Simulation summary

When In4P2AsSb [R3m] is calculated with PBE, the elastic constant C44 is 21.93 GPa, the Poisson's ratio (Hill average) is 0.286, the Vickers hardness (empirical estimate) is 3.672 GPa, the longitudinal speed of sound in a polycrystal is 4.016 km/s, the transverse speed of sound in a polycrystal is 2.198 km/s and the elastic Debye temperature is 235.9 K.
When AsFeO3 [R3m] (+6.75% shear strain between [1-100] and [0001]) is calculated with LDA, the hole mass (harmonic mean over directions) is 1.322 m_e and the largest spin moment on one atom is 3.907 μB.
We ran PBEsol on ordered Ga0.5Al0.5BN2 [P3m1] (+1.5% biaxial strain in the (0001) plane) and found that its volume is 8.6 Å³/atom.
We ran PBE on bcc calcium and found that its lattice constant a is 4.385 Å, its density is 1.578 g/cm³ and its mean distance to the nearest neighbour is 3.798 Å. Measurements on it find a = 4.477 Å (bcc, high-temperature form, stable above 428 C) and a density of 1.483 g/cm³ (bcc, 773 K, X-ray).
We ran PBEsol on K5SnAs3 [P21/c] (+1% biaxial strain in the (001) plane, other dimensions held) (remark: doubtful) and found that its hole mass (harmonic mean over directions) is 0.374 m_e.
When wurtzite gallium arsenide [P63mc] is calculated with PBE, the density is 5.007 g/cm³, the mean distance to the nearest neighbour is 2.495 Å, the lattice constant a is 4.066 Å, the lattice constant c is 6.700 Å and the shortest distance from Ga to another atom is 2.495 Å. Experimentally, it has a = 3.989, c = 6.564 Å (powder). Experimentally, GaAs (zincblende, F-43m) has a density of 5.31 g/cm³ (300 K).
We ran PBEsol+D3(BJ) on rock-salt lutetium bismuthide [Fm-3m] (+1.6% uniaxial strain along [111]) and found that its density of states within about 0.2 eV of the Fermi level is 0.154 states/eV per atom, its mean Fermi velocity is 7.985 10⁵ m/s, its energy relative to the unstrained cell is 1.444 meV/atom and its uniaxial stress, positive in tension is 1.052 GPa.
We ran r²SCAN on a sheet of VSnSe4 (-1% uniaxial strain in its plane, at right angles to a shortest lattice vector) and found that its density of states within about 0.2 eV of the Fermi level is 0.367 states/eV per atom.
When Ba2CrMnO6 [P-3m1] is calculated with PBE, the density of states within about 0.2 eV of the Fermi level is 0.455 states/eV per atom, the spin polarisation near the Fermi level is 78.08 % and the largest spin moment on one atom is 2.240 μB.
We ran PBE on Sc5YN6 [C2/m] and found that its formation energy is -1.85 eV/atom.
We ran PBE on ordered Ge0.375Si0.625 [Pm] (-2.4% uniaxial strain along [100]) and found that its lattice constant a is 6.639 Å, its lattice constant b is 3.956 Å, its lattice constant c is 13.00 Å, its density is 3.486 g/cm³, its mean distance to the nearest neighbour is 2.380 Å and its shortest distance from Ge to its first shell of neighbours is 2.377 Å.
When Mo2Ru2CN3 [P3m1] is calculated with r²SCAN, the calculated band gap is 0.00 eV.
We ran PET-OMat-S (machine-learned potential) on GeSiCSn [Pmm2] and found that its volume is 18.8 Å³/atom.
When TaRuCo2 [P4/mmm] (+3.6% shear strain between [110] and [001]) is calculated with PBEsol, the density of states within about 0.2 eV of the Fermi level is 1.077 states/eV per atom and the mean Fermi velocity is 3.113 10⁵ m/s.
We ran PBE on Ir2GeSi [P21] (+0.75% biaxial strain in the (001) plane) and found that its energy relative to the unstrained cell is 1.300 meV/atom and its mean in-plane stress, positive in tension is 2.085 GPa.
When In6P5As [C222] is calculated with SevenNet-0 (machine-learned potential), the formation energy is -0.22 eV/atom.
We ran HSE06@PBE on Sr3MgPtO6 [R-3c] (-1.6% uniaxial strain along [1-100]) and found that its calculated band gap is 4.59 eV.
When GaC6 [P6/mmm] is calculated with optB88-vdW (remark: doubtful: it includes the strain energy of another functional's geometry), the formation energy is 0.26 eV/atom.
We ran PBEsol on YScLa2O6 [P-3m1] (remark: doubtful) and found that its hole mass (harmonic mean over directions) is 2.930 m_e.
When GaB2As3 [Imm2] (+0.5% biaxial strain in the (001) plane) is calculated with PBE, the lattice constant a is 3.607 Å, the lattice constant b is 10.89 Å, the lattice constant c is 5.158 Å, the density is 5.183 g/cm³, the mean distance to the nearest neighbour is 2.157 Å and the shortest distance from B to its first shell of neighbours is 2.107 Å.
When Nb3CrN4 [C2/m] is calculated with PBE (remark: not the ground state), the net magnetic moment is 0.31 μB/atom.
When Li2TaSbO6 [R3] (at 9 GPa) is calculated with WC, the calculated smallest direct gap is 3.571 eV.
We ran PBE on In4Ga2P3Sb3 [P3m1] and found that its formation energy is -0.18 eV/atom.
We ran r²SCAN on GaB5As6 [Pmm2] and found that its volume is 15.0 Å³/atom.